Computed values

In3Os [P4_2/mnm] was studied in BEEF-vdW (remark: without LO-TO splitting), where its highest optical phonon frequency at Γ equals 215 cm-1. Within AM05, CaPt3Sc2 [P4/mmm] is found to have a DOS within ~0.2 eV of E_F of 0.551 states/eV per atom. Mo5Nb6Ti [Immm] was studied in PET-OMat-S (machine-learned potential), where its lowest q = 0 optical phonon frequency ν_opt (minus sign if imaginary) equals 128.1 cm-1. Within r²SCAN, Pt2Al [Pnma] (+1% biaxial strain in the (100) plane) is found to have a lattice parameter a of 5.361 Å, a b of 4.117 Å, a unit-cell parameter c of 8.021 Å, a ρ of 15.65 g/cm3, a ⟨d_NN⟩ of 2.548 Å and a distance from aluminum to the closest atom in its first coordination shell of 2.546 Å. Within PET-OMat-S (machine-learned potential), Mo2SnGe [R3m] is found to have a lowest q = 0 optical phonon frequency ν_opt (minus sign if imaginary) of 97.69 cm-1. Within r²SCAN, Ga2Si2S7 [C2/m] (remark: doubtful) is found to have a directional harmonic mean hole mass ⟨1/m_h*⟩⁻¹ of 1.626 mₑ. Within CAM-B3LYP, Ag3CuMo2Te8 [F222] is found to have a calculated lowest direct band-gap energy E_dir of 2.868 eV. Within HSE, scheelite-type calcium molybdate [I4_1/a] (-0.8% (100) biaxial strain) is found to have a V/N of 13.0 Å^3/atom. Measurements on unstrained CaMoO4 (I41/a) find a volume of 12.98 Å³/atom (diffraction). Within r²SCAN, BaIO6Y [P312] is found to have a directional harmonic mean hole mass ⟨1/m_h*⟩⁻¹ of 1.581 mₑ, a shear modulus (VRH average) of 32.63 GPa, a modulus of elasticity (Hill average) of 86.07 GPa, a single-crystal elastic constant C11 of 168.3 GPa and a single-crystal elastic constant C12 of 96.28 GPa. MgVO3 [R-3] (spins ferromagnetic) was studied in HSE, where its calculated bandgap equals 2.53 eV. IrNi3Si2 [P-6m2] was studied in PET-OMat-S (machine-learned potential) (remark: without LO-TO splitting), where its highest optical phonon frequency at Γ equals 429 cm-1. As2CaCu4 [P4_2/mnm] was studied in r²SCAN, where its V/N equals 15.5 Å^3/atom. Within SevenNet-0+D3(BJ) (machine-learned potential), GeP (germanium phosphide) [Cmc2_1] (remark: doubtful: it relaxed to a cell whose proportions differ from the given one's by over 8%) is found to have a V/N of 20.8 Å^3/atom. Experiment gives GeP (C2/m) a volume of 20.75 Å³/atom (90 K, diffraction). CS2 (carbon disulfide) [Cmce] was studied in LDA (remark: doubtful: it relaxed to a cell whose proportions differ from the given one's by over 8%), where its directional harmonic mean hole mass ⟨1/m_h*⟩⁻¹ equals 0.904 mₑ. Au7Cu2 [C2/m] was studied in GGA-PBEsol, where its DOS within ~0.2 eV of E_F equals 0.299 states/eV per atom. CsCl-type AlIr (uniaxial [001] strain of +1.5%, laterally clamped) was studied in LDA (remark: doubtful: the average over energy may be far from the value at the Fermi level itself, and can even change the other way), where its DOS within ~0.2 eV of E_F equals 0.351 states/eV per atom. Within SCAN, In2Ir2La [I4/mmm] is found to have a DOS within ~0.2 eV of E_F of 0.465 states/eV per atom. M-gadolinium niobate (uniaxial [010] strain of +2%, laterally clamped) was studied in GGA-PBEsol (remark: doubtful), where its average electron effective mass equals 3.70 mₑ. Ti3Cu2In3 [P-62m] (+1.6% biaxial strain in the (0001) plane) was studied in r²SCAN (remark: doubtful), where its strain energy equals 4.762 meV per atom and its average of the two in-plane principal stresses (tension taken as positive) equals 2.645 GPa. LaSnAgN [Cmcm] was studied in r²SCAN, where its ΔH_f equals -0.25 eV per atom. Within HSE, MgTiS3 [C2/c] is found to have a calculated lowest direct band-gap energy E_dir of 2.378 eV. Within LDA, O3SnTi [Amm2] (keeping the GeTiO3 lattice) is found to have an average electron effective mass of 0.96 mₑ. Within evGW0@PBEsol, Cs2Hg2S3 [C2/m] is found to have a calculated lowest direct band-gap energy E_dir of 1.575 eV. Within SOGGA, CoLaPtScZn4 [Amm2] (remark: doubtful: it includes the strain energy of another functional's geometry) is found to have a ΔH_f of -0.37 eV per atom.